Formula & Symmetry & Case & Method & Remark & Result & observed \\
\hline
MgCdZn$_{2}$S$_{4}$ & P-42m & biaxially strained by -2% in the (001) plane & DFT-r2SCAN & - & lowest optical phonon frequency at Γ (imaginary shown as negative) 68.83 cm⁻¹ & - \\
CaNi$_{3}$ZnAl & P2/m & -1.5% uniaxial strain parallel to [100] & DFT-r2SCAN & - & lowest optical phonon frequency at Γ (imaginary shown as negative) 123.3 cm⁻¹ & - \\
NaMgSb & F-43m & - & DFT-r2SCAN & - & ΔE$_{f}$ -0.59 eV/atom & - \\
La$_{3}$Bi$_{2}$Se & Immm & with the lattice vectors of La$_{3}$Bi$_{2}$Te & DFT-HSE06 & - & theoretical band-gap energy 0.00 eV & - \\
Ga$_{2}$Al$_{3}$N$_{5}$ & R3m & (0001) biaxial strain, ε$_{∥}$ = -3.6%, ε$_{⊥}$ = 0 & DFT-PBEsol & - & elastic strain energy 48.53 meV/atom; direction-averaged in-plane stress σ$_{ip}$ (positive for tension) -21.27 GPa & - \\
Cu$_{3}$SbS$_{4}$ & P-43m & - & SevenNet-l3i5 (machine-learned potential) & - & ΔE$_{f}$ -0.23 eV/atom & Cu3SbS4 (I-42m): formation enthalpy = -248 kJ/mol (powder, 298 K, EMF) \\
chalcopyrite MgGeP$_{2}$ & - & +1.5% shear, axes [100] and [001] & MACE-MPA-0 (machine-learned potential) & - & elastic strain energy 0.586 meV/atom; tangential stress 0.561 GPa & - \\
SrMg$_{2}$Ag$_{3}$ & P6/mmm & - & SCAN & doubtful: it includes the strain energy of another functional's geometry & ΔE$_{f}$ -0.25 eV/atom & - \\
Pt$_{2}$Cu$_{3}$Ni$_{3}$ & Fmmm & - & BEEF-vdW & - & cell volume per atom 12.8 Å³ per atom & - \\
AsSe$_{2}$ & C2/m & - & DFT (LDA) & - & lowest optical phonon frequency at Γ (imaginary shown as negative) 49.76 cm⁻¹ & - \\
SrEuPt$_{2}$Ge$_{6}$ & Amm2 & - & DFT-PBEsol & - & ρ$_{calc}$ 8.873 g/cm³; average nearest-neighbor distance ⟨d$_{NN}$⟩ 2.626 Å; a-axis lattice constant 6.301 Å; b-axis lattice constant 6.333 Å; unit-cell parameter c 9.994 Å; average Eu-site bond length (17 nearest neighbors) 3.378 Å & - \\
MgV$_{2}$O$_{6}$ & C2/m & - & DD-PBE0+SOC & - & theoretical band-gap energy 4.97 eV & - \\